Simulation summary

crystal	symmetry	case	method	remark	result	experimental value
TaAu4Ag	No. 123	-	GAM	-	formation energy 0.1 eV/atom	-
MgMnMo2O8	No. 2	superlattice with a 2 + 2 repeat	SCAN	not the ground state	largest spin moment on one atom 4.365 μB	-
Ca2Rh2SiGeN2	No. 11	superlattice with a 2 + 2 repeat	HISS	-	density of states within about 0.4 eV of the Fermi level 0.124 states/eV per atom	-
D022 TiAl3	No. 139	-	DFT-LDA	-	density of states within about 0.4 eV of the Fermi level 0.464 states/eV per atom	-
Ti2Pt3	No. 63	-	HSE06 hybrid DFT	-	formation energy -1.1 eV/atom	-
CsKBa2Sb2	No. 187	superlattice with a 2 + 2 repeat	DFT (PBEsol)	doubtful	mean electronic relative permittivity 9.957; long-wavelength refractive index (mean over directions) 3.155	-
Sc3TiNiPt	No. 123	superlattice with a 1 + 1 repeat	MACE-MPA-0 (machine-learned potential)	-	bulk modulus 98 GPa	-
TaNbCSe2	-	two-dimensional (2D) nanosheet, two monolayers stacked with a 180° twist, selenium above niobium	v2-sregTM	doubtful	work function 5.1 eV	-
Mo4C3	No. 166	-	PET-OMAD-S (machine-learned potential)	-	formation energy 0.0 eV/atom	-
LaLuK2F8	No. 123	superlattice with a 1 + 1 repeat	DFT-LDA	-	formation energy -3.9 eV/atom	-
wurtzite MgS	P63mc	-	r2SCAN meta-GGA	-	volume 23 Å³/atom	MgS (Fm-3m): volume 17.61 Å³/atom (diffraction)
Na2SrCaSb2	No. 115	superlattice with a 4 + 4 repeat	M05	-	theoretical band gap 3.2 eV	-